First-principles data

Task: estimate the HSE result for zinc blende boron phosphide (F-43m).
Answer: calculated energy gap 2.15 eV
Measurements on it find a band gap of 2.1 eV.

Q: What does HSEsol give for rutile titania (at 5 gigapascals)?
A: The calculated energy gap is 3.24 eV.
As measured, TiO2 (rutile, P42/mnm) at ambient pressure has a band gap of 3.1 eV (bulk).

Task: estimate the PBEsol0 result for 10H-zinc(II) sulfide.
Answer: calculated energy gap 3.79 eV
Measurements on ZnS (sphalerite, F-43m) find a band gap of 3.6 eV.

Task: estimate the r²SCAN result for TiPtNi2Si4 (Pm) (at 5 GPa).
Answer: calculated energy gap 0.00 eV

Task: estimate the PBE0 result for CdHgSSe (P3m1) (+2% biaxial strain in the (0001) plane).
Answer: calculated energy gap 1.24 eV

Task: estimate the GGA-PBEsol result for Ta2Nb2Mo2C3 (C2/m) ((001) biaxial strain, ε = +3%).
Answer: calculated energy gap 0.00 eV

Q: What does LDA give for cubic calcium titanium oxide (Pm-3m)?
A: The calculated energy gap is 1.77 eV.
Measurements on CaTiO3 (perovskite, Pnma) find a band gap of 3.56 eV.

Q: What does HSE give for InAlN2 (R3m)?
A: The calculated energy gap is 1.82 eV.
Measurements on Al0.5In0.5N (alloy, wurtzite, P63mc) find an optical gap of 2.56 eV (film, sputtered on sapphire, degenerate n-type 10^20-10^21 cm-3, Burstein-Moss shifted).

Q: What does PW91 give for CoCuAl (F-43m)?
A: The calculated energy gap is 0.00 eV.

Q: What does GGA-PBE give for AsSbO4 (Pnna)?
A: The calculated energy gap is 1.92 eV.

Task: estimate the GFN1-xTB (tight binding) result for spinel silicon nitride (at 1.5 gigapascals).
Answer: calculated energy gap 4.57 eV
As measured, Si3N4 (c (cubic), Fd-3m) at ambient pressure has a band gap of 4.8 eV.

Q: What does r²SCAN give for a 2D sheet of yttrium(III) chloride (YCl3)?
A: The calculated energy gap is 5.65 eV.

Q: What does GGA-PBE give for GaAl5As6 (Pmm2) ((001) biaxial strain, ε = +1.5%)?
A: The calculated energy gap is 1.22 eV.

Q: What does GW (G0W0@PBE) give for CuAu-ordered GaAlN2 (P-4m2) (at 12 GPa)?
A: The calculated energy gap is 4.59 eV.

Q: What does r²SCAN give for a sheet of Sc2SeTe2 (+2% uniaxial strain in its plane, at right angles to a shortest lattice vector)?
A: The calculated energy gap is 1.03 eV.

Task: estimate the HSE result for Mg2ZrSiO6 (R3).
Answer: calculated energy gap 6.44 eV

Q: What does HSEsol give for Cu2GaAlO4 (Pnnm) ((001) biaxial strain, ε = -3%)?
A: The calculated energy gap is 3.29 eV.
When unstrained CuAl0.5Ga0.5O2 (alloy, R-3m) is measured, the band gap is 2.84 eV (optical absorption).

Task: estimate the PBEsol+D3 result for rock salt silver(I) chloride (+1.5% axial strain in the [110] direction).
Answer: calculated energy gap 0.68 eV
When unstrained AgCl (Fm-3m) is measured, the band gap is 3.0 eV.

Task: estimate the LDA result for GeSiO4 (I-4) (+2.25% biaxial strain in the (001) plane).
Answer: calculated energy gap 4.66 eV

Task: estimate the GGA-PBE result for PbAl2ZrO6 (I-42m).
Answer: calculated energy gap 2.02 eV

Q: What does GGA-PBEsol give for Pb3SiGe4 (P3m1) (+1.5% axial strain in the [1-100] direction)?
A: The calculated energy gap is 0.00 eV.

Task: estimate the LDA result for C49 TiSi2 (Cmcm) (+3% shear strain between [100] and [010]).
Answer: calculated energy gap 0.00 eV
Measurements on unstrained TiSi2 (C49, Cmcm) find a band gap of 0 eV (metallic, no gap).

Task: estimate the r²SCAN result for RuIn3 (P42/mnm) ((001) biaxial strain, ε = +1.2%).
Answer: calculated energy gap 0.38 eV

Q: What does PW91 give for a sheet of MoTe2?
A: The calculated energy gap is 1.06 eV.